Within rVV10, GePbSe2Sn2Te2 (space group Pm, No. 6) is found to have an atomic volume of 31.0 A^3/atom. MnPtRhZn (space group F-43m, No. 216) was studied in HSE06, where its atomic volume equals 14.3 A^3/atom. Within LDA, I (space group P2/c) is found to have an atomic volume of 38.1 A^3/atom. As measured, I (Cmce) has a volume of 41.15 Å³/atom (100 K, diffraction). Within PBEsol, CaRh2Y (space group Fm-3m, No. 225) is found to have an atomic volume of 19.0 A^3/atom. Cd5MgSe4Te2 (space group P3m1, No. 156) was studied in r²SCAN-L, where its atomic volume equals 30.7 A^3/atom. Ag2GaLuSe2Te2 (space group C2, No. 5) was studied in HSE06, where its atomic volume equals 30.4 A^3/atom. Within PET-OMAD-S+D3(BJ) (machine-learned potential), Cl6Mo (space group P-31m, No. 162) is found to have an atomic volume of 22.5 A^3/atom. Within OFR2, Ga3Hf2Zr (space group Cmmm, No. 65) is found to have an atomic volume of 17.8 A^3/atom.